Hg$_2$S$_2$HCl (001) (No. 11) by HSE06, as a correction to r²SCAN+rVV10 → IP (HSE06, most stable facet) 6.02 eV, HSE06 electron affinity 4.36 eV
As$_2$S$_9$ (No. 167) by r²SCAN+rVV10 → net magnetization 0.00 μB/atom
BeMgYPN$_4$ (No. 82) by an estimate of Ce³⁺'s light (PBEsol ΔSCF and a learned potential's force constants) → estimated Ce³⁺ Stokes shift 0.16 eV, estimated PL linewidth of each Ce(III) doublet component at T = 300 K 170 meV
BeB$_{12}$H$_{12}$ (No. 15) by HSEsol → calculated energy band gap 6.98 eV